Within an estimate of the light of Eu²⁺ (r²SCAN+U ΔSCF, scaled to measurement, and a learned potential's force constants for a structure that it relaxed and DFT didn't), cubic potassium fluorosilicate (Fm-3m) is found to have an estimated energy of Eu²⁺'s 5d-4f emission of 3.72 eV.